Calculated properties

At the SOGGA level, RbHgBiBr3Cl3 (space group P1, No. 1) (remark: doubtful: it includes the strain energy of another functional's geometry) shows an E_form of -1.06 eV per atom.
According to DFT-LDA, Mg2Sc2Cu (space group I4/mmm) has a B_0 of 61 GPa.
At the GAM level, Li2LaInO4 (space group I-42m, No. 121) shows a C13 of 44.81 GPa, a C33 of 59.79 GPa, a C44 of 29.77 GPa, a VRH Poisson's ratio of 0.311, a polycrystalline longitudinal elastic wave velocity v_l of 4.598 km s⁻¹ and a polycrystalline shear wave velocity of 2.409 km s⁻¹.
According to DFT (PBEsol), Li2Al2SeS3 (space group C2, No. 5) has an elastic-constant Debye temperature T_D of 347.8 K.
According to Tersoff (force field), SiC (space group P3m1, No. 156) (ε_biax = +3% in the (11-20) plane) has a cell volume per atom of 10.6 Å³/atom. When unstrained SiC (24-layer polytype, R3m) is measured, the volume is 10.37 Å³/atom (diffraction).
At the PBEsol+DMFT level, ScFe (space group Pm-3m, No. 221) shows a largest screened d-shell local moment in the paramagnetic phase of 1.218 Bohr magnetons, a max. instantaneous d moment of 2.080 Bohr magnetons and a mass enhancement m*/m of 2.180.
At the HSE06 hybrid DFT level, SrZn2Al2 (space group I4/mmm, No. 139) (fixed LaZn2Al2 cell) shows a density of states N(E) averaged over approximately E_F ± 0.2 eV of 0.293 states/eV per atom.
According to PET-OMat-S (machine-learned potential), Pd2P (space group Fm-3m, No. 225) (fixed Cu2P cell) (remark: without LO-TO splitting) has a highest phonon wavenumber at q = 0 (without LO–TO splitting) of 356 1/cm.
At the SOGGA level, TiTaNbC3 (space group P4mm, No. 99) shows a density of states N(E) averaged over approximately E_F ± 0.4 eV of 0.308 states/eV per atom.
At the r2SCAN meta-GGA level, InTaF6 (space group Fm-3m) shows an average electronic part of the relative permittivity of 2.035, a directionally averaged long-wavelength refractive index of 1.426 and an optical birefringence (extraordinary minus ordinary) of 0.000.
According to r2SCAN meta-GGA, TiWGe (space group I4mm) has a cell volume per atom of 15.5 Å³/atom.
At the HSE06 hybrid DFT level, SrCoF6 (space group R-3m, No. 166) (+1.5% axial strain in the [1-100] direction) (remark: doubtful: a missing or small moment may come from starting with too little spin, or none) shows a largest atomic spin magnetic moment of 1.121 Bohr magnetons.